Pt5Au (space group P4/mmm), (110) surface, 7.9 Å film
functional: PET-OMAD-S (machine-learned potential)
surface energy: 1.91 J/m²

Ga2In2STe3 (space group Cm, monoclinic)
functional: vdW-DF-C09
density of states within about 0.4 eV of the Fermi level: 0.385 states/eV per atom

Nb-Mo-Ru compound Nb2MoRu (space group P4/mmm, tetragonal)
functional: r²SCAN
density of states within about 0.4 eV of the Fermi level: 0.486 states/eV per atom

alpha-zirconium(II) iodide (space group P21/m, monoclinic), two-dimensional crystal, 1 layer thick
functional: rVV10
ionization potential: 4.33 eV

Ta-Rh compound TaRh7 (space group Fm-3m, cubic), substitutional iron on the rhodium site (next to 12 Rh), sublattice concentration 1/28
functional: GGA-PBEsol
remark: doubtful
net spin moment of the cell: 1.663 μB

Zr6AlAs2 (zirconium aluminum arsenide) (space group P-62m, hexagonal)
functional: PET-OMat-S (machine-learned potential)
volume: 20.4 Å³ per atom

SnTiO3 (tin titanium oxide) (space group P21/m, monoclinic), (010) facet, film thickness 7.5 Å
functional: SevenNet-l3i5 (machine-learned potential)
surface energy: 0.29 J/m²

Zn2ZrTi3O10 (zinc zirconium titanium oxide) (space group Cm, monoclinic)
functional: HSE
calculated band gap: 4.35 eV

Mg-Ga compound MgGa2 (space group I4/mmm, tetragonal), substitutional aluminum on the magnesium site, sublattice concentration 1/9
functional: r2SCAN-L
remark: doubtful: it includes the strain energy of another functional's geometry
substitution energy: 0.39 eV

Ti-Mn-Rh compound TiMnRh2 (space group P4/mmm, tetragonal), (110) facet, film thickness 8.7 Å
functional: DFT-LDA
remark: doubtful: it includes the strain energy of another functional's geometry
surface energy: 2.25 J/m²

Ta-Nb-Mo compound TaNb5Mo6 (space group C2/m, monoclinic), substitutional titanium on the niobium site (site 3 of 3), sublattice concentration 1/10
functional: r²SCAN
substitution energy: 0.19 eV

PtPdAuGa (space group P4mm)
functional: r²SCAN
lattice constant a: 2.918 Å
lattice constant c: 7.213 Å
density: 15.36 g/cm³
mean distance to the nearest neighbour: 2.665 Å
mean distance from Pd to its 13 nearest neighbours: 2.823 Å

Y6SbTe3S2 (space group C2/m, monoclinic)
functional: r²SCAN
lattice constant a: 7.251 Å
lattice constant b: 12.54 Å
lattice constant c: 7.436 Å
density: 5.728 g/cm³
mean distance to the nearest neighbour: 2.868 Å
β of the conventional cell: 109.0 °

TiV5S6 (titanium vanadium sulfide) (space group P-31m, trigonal)
functional: r²SCAN
remark: doubtful: the cell and its end members may not have kept one structure
energy of mixing from TiS and VS in the P63/mmc structure: 6.185 meV/atom

Ga2SnI6 (gallium tin iodide) (space group R3, rhombohedral), two-dimensional crystal, 2L
functional: GLLB-SC
hole mass (harmonic mean over directions): 6.334 m_e

trirutile V2WO6
functional: HSE
largest spin moment on one atom: 1.558 μB
experiment: ordered moment = 0.9 μB (for V, neutron powder diffraction)

Y3NiCu2Al3 (space group P-62m), (10-10) surface, 12.0 Å film
functional: HSE
calculated band gap: 0.00 eV

MnIn2TeO8 (space group Cmmm, orthorhombic), substitutional cadmium on the indium site, sublattice concentration 1/4
functional: r²SCAN
substitution energy: 3.04 eV

samarium oxysulfide (space group P-3m1, trigonal), (10-11) facet, film thickness 5.9 Å
functional: GGA-PBEsol
surface energy: 1.35 J/m²

Hf-Ti-Cu compound HfTiCu (space group P4/nmm, tetragonal), (110) facet, film thickness 10.8 Å
functional: MS0
remark: doubtful: it includes the strain energy of another functional's geometry
surface energy: 2.09 J/m²

Fe-Zn-Ga compound Fe4ZnGa (space group C2/m, monoclinic), (100) facet, film thickness 14.0 Å
functional: HISS
net magnetic moment: 1.85 μB per atom

OsOCl2 (space group Immm, orthorhombic), two-dimensional crystal, 3L
functional: rev-vdW-DF2
calculated band gap: 0.00 eV

AuAsO3 (space group C2/m, monoclinic), (100) facet, film thickness 4.8 Å
functional: HSE
remark: doubtful: it includes the strain energy of another functional's geometry
surface energy: 0.29 J/m²

antiperovskite Na3TeH, neutral hydrogen vacancy, simulation box of 40 atoms
functional: r²SCAN
calculated widest gap near the Fermi level: 1.386 eV
calculated gap between filled and empty levels: 0.856 eV

TaTcIrAl (space group F-43m), (110) surface, 6.5 Å film
functional: PET-OMat-S (machine-learned potential)
surface energy: 2.57 J/m²

NbWS3Se (space group P3m1), Sb substituting for S (site 2 of 6), 1 in 24
functional: GFN1-xTB (tight binding)
remark: doubtful: the cells may differ in a second way, such as a distortion that only some of them made, so their differences needn't come from the stated change
density of states within about 0.4 eV of the Fermi level: 0.587 states/eV per atom

CsRbAuP (cesium rubidium gold phosphide) (space group Ama2, orthorhombic)
functional: HLE16
calculated smallest direct gap: 1.982 eV

MgRb2Cl2Br2 (space group I4/mmm, tetragonal)
functional: PET-MAD-S 1.6 (machine-learned potential)
formation energy: -2.16 eV per atom

Sn5BiSe6 (space group C2/m), Al substituting for Sn (site 3 of 3), 1 in 20
functional: r2SCAN+rVV10
remark: doubtful: the cells may differ in a second way, such as a distortion that only some of them made, so their differences needn't come from the stated change
density of states within about 0.4 eV of the Fermi level: 0.224 states/eV per atom

W2RuNi2Si4 (tungsten ruthenium nickel silicide) (space group P3m1, trigonal), (11-20) facet, film thickness 5.9 Å
functional: HISS
calculated band gap: 0.00 eV

CsLaMnCl6 (cesium lanthanum manganese chloride) (space group P312, trigonal)
functional: GGA-PBEsol
calculated widest gap near the Fermi level: 2.358 eV
calculated gap between filled and empty levels: 2.358 eV

HfTlS2Cl (space group P21/m, monoclinic), (010) facet, film thickness 12.8 Å
functional: DFT-LDA
calculated band gap: 1.20 eV